Calculated properties

* TaWCN [No. 25], neutral vacant N site ($\mathrm{Va_{N}}$), 32-atom cell, from the pure elements: DFT (PBEsol) formation energy 4.45 eV
* ordered Ge$_{0.5}$Si$_{2.5}$N$_{4}$ [No. 82], neutral vacant Si site ($\mathrm{Va_{Si}}$) (site 2 of 2), 28-atom cell: PBE0 computed widest gap near the Fermi level 2.381 eV, computed gap between filled and empty levels 2.123 eV, net spin moment of the cell 4 μB, largest spin moment on one atom 0.488 μB
* PtSn4 [Ccce], (110) surface, 5.6 Å film: WC density of states within about 0.2 eV of the Fermi level 0.416 states/eV per atom
* manganese platinum selenide (MnPtSe$_{4}$), 2D sheet: DFT-LDA largest spin moment on one atom 2.941 μB
* lithium copper sulfide (LiCuS) [No. 194], (11$\bar{2}$0) face, 5.8 Å film: B3LYP ionization potential 6.20 eV
* magnesium cadmium zinc oxide (MgCd$_{2}$Zn$_{3}$O$_{6}$) [No. 156], neutral vacant Cd site ($\mathrm{Va_{Cd}}$) (site 2 of 2), 36-atom cell: DFT (PBEsol) (remark: doubtful: the moment doesn't fit the electron count, so bands are partly filled on this k-mesh) net spin moment of the cell 1.745 μB, largest spin moment on one atom 0.347 μB
* CdIn2, (001) film, about 8 Å thick ({111} on the underlying cubic axes), with Sn for the outermost In: DFT (PBE) (remark: doubtful: the k-mesh, or the interpolation on it, may be too coarse) density of states within about 0.2 eV of the Fermi level 0.775 states/eV per atom
* AlIn2Ga3N6 [C2/m]: PET-OMat-S (machine-learned potential) (remark: doubtful: the cell and its end members may not have kept one structure) energy of mixing from InGaN2 and AlGaN2 in the R-3m structure 45.77 meV/atom
* MoSSe [No. 8]: MACE-MPA-0+D3(BJ) (machine-learned potential) volume 18.9 Å³ per atom
* magnesium nickel sulfide (MgNi$_{4}$S$_{6}$) [No. 148], (0001) face, 16.0 Å film: DFT (PBEsol) density of states within about 0.2 eV of the Fermi level 0.693 states/eV per atom
* SnC$_{3}$O$_{8}$ [No. 5], substitutional Al on the C site ($\mathrm{Al_{C}}$) (site 2 of 2), 1 in 6: MACE-MPA-0 (machine-learned potential) substitution energy -5.61 eV
* zirconium nitride [No. 194], (10$\bar{1}$0) face, 11.0 Å film: DFT (PBEsol) surface energy 2.41 J/m²
* tin disulfide [No. 227], (001) face, 7.8 Å film: DFT (PBE) (remark: doubtful: it includes the strain energy of another functional's geometry) surface energy 0.36 J/m²
* alpha-tin monosulfide [No. 62], (010) face, 4.0 Å film: HSE06@PBE computed band gap 1.86 eV [experimental value: bulk SnS (Pnma): band gap = 1.09 eV]
* HgAs$_{2}$O$_{6}$ [No. 162], (11$\bar{2}$0) face, 9.9 Å film: HSE06@PBE computed smallest direct gap 3.160 eV
* Ga$_{2}$Al$_{4}$P$_{2}$Sb$_{3}$As [No. 1]: MACE-MPA-0+D3(BJ) (machine-learned potential) formation energy -0.27 eV per atom
* scandium magnesium zinc sulfide (Sc$_{4}$MgZnS$_{8}$) [No. 216]: DFT (PBEsol) formation energy -1.72 eV per atom
* lithium beryllium arsenide (LiBeAs) [No. 129], (100) face, 7.5 Å film: DFT-LDA (remark: doubtful: it includes the strain energy of another functional's geometry) surface energy 0.76 J/m²
* lanthanum ruthenium silicide (LaRu$_{2}$Si$_{2}$) [No. 139], neutral vacant Ru site ($\mathrm{Va_{Ru}}$), 25-atom cell: DFT (PBEsol) mean outward shift of the defect site's first shell of neighbours -0.116 Å, largest shift of a host atom 0.131 Å
* ordered Si$_{0.5}$Ge$_{0.25}$Sn$_{0.25}$ [No. 156], neutral vacant Sn site ($\mathrm{Va_{Sn}}$), 36-atom cell: DFT (PBE) density of states within about 0.4 eV of the Fermi level 0.219 states/eV per atom
* gallium(II) sulfide [No. 166]: SevenNet-l3i5+D3(BJ) (machine-learned potential) volume 21.5 Å³ per atom [experimental value: GaS (P63/mmc): volume = 21.57 Å³/atom (diffraction)]
* ordered GaTe$_{0.5}$S$_{0.5}$ [No. 160]: PET-OMat-S+D3(BJ) (machine-learned potential) bulk modulus 28 GPa
* delta-tungsten mononitride [No. 187], (11$\bar{2}$0) face, 5.7 Å film: DFT-LDA density of states within about 0.2 eV of the Fermi level 0.356 states/eV per atom
* CaHgGeSe3 [P-6]: r2SCAN meta-GGA lattice constant a 7.088 Å, lattice constant c 4.345 Å